First-principles data

At the B3LYP level, Ca(OH)2 (space group P-3m1) (remark: without LO-TO splitting) shows a highest Γ-point phonon frequency of 3832 cm-1. As measured, it has a highest zone-centre phonon of 3640 cm⁻¹ (portlandite, powder, FTIR transmittance in KBr pellet).
According to vdW-DF3-opt2, CdI2-type tin diselenide has a unit-cell edge length a of 3.859 Å and a cell parameter along the c axis of 6.047 Å. Measurements on it find a = 3.811 Å (CdI2 type (C6)).